First-principles data

At the DFT-r2SCAN level, the (101) surface plane of ZnGa2S4 (zinc thiogallate) (I-42m) (13.9 Å film) (remark: doubtful: it includes the strain energy of another functional's geometry) shows a surface energy of 0.6 J/m2.

At the DFT-PBE level, AlV2Re (Fm-3m) shows a density of states within about 0.4 eV of the Fermi level of 1.171 states/eV per atom and an energy of mixing from AlRe3 and AlV3 in the Fm-3m structure of -124.3 meV/atom.

According to DFT-PBEsol, a neutral Al-on-In antisite in InAlO3 (C2/m) (30-atom cell, from the pure elements) has a formation energy of -3.2 eV.

According to PET-MAD-S 1.6 (machine-learned potential), BaSi6 (Cmcm) has a formation energy of -0.1 eV/atom.

At the DFT-PBE level, the (11-20) surface of CaGeSi (R3m) (3.9 Å film) (remark: doubtful) shows an electron affinity of 2.9 eV.

According to DFT-r2SCAN, the Fe_Si defect (site 2 of 2) in SnSi5C6 (P31m) (1 in 15) has a theoretical widest gap near the Fermi level of 0.842 eV and a theoretical gap between filled and empty levels of 0.000 eV.

According to PET-OMat-S (machine-learned potential), the Ge_Al defect in wurtzite aluminum arsenide (P63mc) (1 in 24) has a substitution energy of 1.4 eV.

At the DFT-PBEsol level, the (110) surface plane of TiZrN2 (P4/mmm) (6.6 Å film) shows a surface energy of 1.5 J/m2.

According to optB88-vdW, the (001) surface plane of MnP-type nickel germanide (5.7 Å film) has a density of states within about 0.2 eV of the Fermi level of 0.503 states/eV per atom.

At the PBEsol+D3 level, the H_i^{0} defect in GaAlO3 (R32) (40-atom cell, from the pure elements) (remark: doubtful: it includes the strain energy of another functional's geometry) shows a formation energy of 2.9 eV.

At the DFT-PBE level, the (11-20) surface plane of AlGaIn2N4 (P3m1) (5.1 Å film) shows a surface energy of 1.4 J/m2.

At the DFT-PBEsol level, a thin film exposing the (001) face of MgTe (magnesium telluride) (about 12 Å thick, with Se for the outermost Te) shows an ionization energy of 4.9 eV.

At the r²SCAN+D3(BJ) level, a neutral Sn vacancy (next to 4 Sn) in Ge2Sn3 (C2/m) (30-atom cell, Sn-rich) shows a formation energy of 1.5 eV.

According to DFT-PBE, the Bi_Ge defect in GeSi7 (Amm2) (1 in 4) (remark: doubtful: it includes the strain energy of another functional's geometry) has a substitution energy of 1.6 eV.

At the DFT-PBE level, the (111) surface plane of diamond cubic silicon (9.5 Å film, hydrogen-capped) shows a surface energy relative to the bulk and H2 molecules of 0.091 J/m².

According to rev-vdW-DF2, a two-dimensional crystal of orthorhombic germanium monosulfide (3 layers) has a mean electron effective mass of 1.57 m_e.

At the DFT-PBE level, the (11-20) surface plane of ZnBeSe2 (P3m1) (7.7 Å film) shows a mean distance to the nearest neighbour of 2.256 Å, a distance between the film's outermost nuclei of 6.414 Å and a shortest distance between two atoms of 2.164 Å.

In experiments on WSSe (R3m), the optical gap is 1.77 eV (film, 1 layer, 295 K, micro-photoluminescence peak). According to DFT-HSE06, a two-dimensional crystal of WSSe (R3m) (2 layers) has a theoretical band gap of 1.5 eV.

According to DFT-PBE, HfZrO4 (HZO) (P21/m) has a shortest distance between two atoms of 2.062 Å.

According to DFT-PBE, MgGeTiSnO6 (R3) has an elastic Debye temperature of 486.6 K.

At the SevenNet-l3i5 (machine-learned potential) level, V substituting for Hf in HfZrN2 (P4/mmm) (1 in 8) shows a substitution energy of 2.2 eV.

At the mBJ level, Mg3ZnS2O2 (Cmmm) shows a mean electron effective mass of 0.44 m_e.

According to PBE+D4, Na2RbCsH4O4 (Cm) has a volume of 18 Å³/atom.

At the DFT-r2SCAN level, the (110) surface of Ti3Pd5 (P4/mmm) (4.7 Å film) shows a density of states within about 0.2 eV of the Fermi level of 0.939 states/eV per atom.

At the optB88-vdW level, the (111) surface plane of antifluorite magnesium stannide (3.9 Å film) shows an electron affinity of 3.2 eV.

According to HSE03, the (11-20) surface plane of CuPt-ordered AlInP2 (R3m) (10.0 Å film) has an electron affinity of 4.2 eV.

At the PBE+U level, Ti2ZrHfO8 (Cm) shows a theoretical widest gap near the Fermi level of 3.088 eV and a theoretical gap between filled and empty levels of 3.088 eV.

According to DFT-PBE, the H_i^{0} defect in GaInN2 (P3m1) (under -1% of biaxial strain in the (0001) plane (on the ordered crystal's own axes), 36-atom cell, from the pure elements) has a formation energy of 1.1 eV.

According to DFT-PBEsol, the (11-20) surface plane of Zn2SSe (P3m1) (5.8 Å film) has an electron affinity of 3.5 eV.

According to DFT-PBEsol, the (010) surface plane of CdCaS2O8 (Amm2) (6.9 Å film) has an ionization energy of 7.6 eV.

According to DFT-PBEsol, the Ge_Sb defect in InMg4Sb (R-3m) (1 in 4) has a substitution energy of 0.1 eV.

At the PET-OMat-S (machine-learned potential) level, the Sb_Sn defect (site 1 of 2) in Sn4LiNaAs4 (P-1) (1 in 12) shows a substitution energy of 0.1 eV.